DFT results

Compound	Symmetry	Case	Functional	Volume [Å³ per atom]	measured
Nb₇B₄C₄	Immm	-	r2SCAN	10.9	volume = 10.91 Å³/atom (diffraction)
ZnAl	P4/nmm	non-spin-polarized	r2SCAN	15.2	-
ZrMoRu₂As₂	Pmn2₁	-	PBEsol	15.2	-
CdSb2O6	P-31m	-	r2SCAN	12.8	-
LaAl2	P6/mmm	-	r2SCAN	25.7	-
AcUO₄	P4/mmm	-	r2SCAN	14.5	-
CrB-type LuGa	-	-	PBE	22.4	-
LaCBr	C2/m	-	r2SCAN+rVV10	25.2	-
MgAlH₅	C2/c	-	r2SCAN	9.4	-
CdSO₄	I4₁/amd	-	r2SCAN	12.1	CdSO4 (Pmn21): volume = 12.12 Å³/atom (diffraction)
CsI₃	R3̄m	-	r2SCAN+rVV10	45.5	CsI3 (Pnma): volume = 47.45 Å³/atom (diffraction)
TmCuPb	F-43m	-	r2SCAN	22.4	-
Ac₃SbS₃	R3c	-	r2SCAN+rVV10	28.7	-
Ce₄H(NH₂)₃N₄	Cm	-	r2SCAN	11.1	-
LuBiO₄	P2/m	-	r2SCAN+rVV10	14.7	-
monoclinic Dy₂O₃	-	-	r2SCAN	13.7	Dy2O3 (Ia-3): volume = 15.01 Å³/atom (diffraction)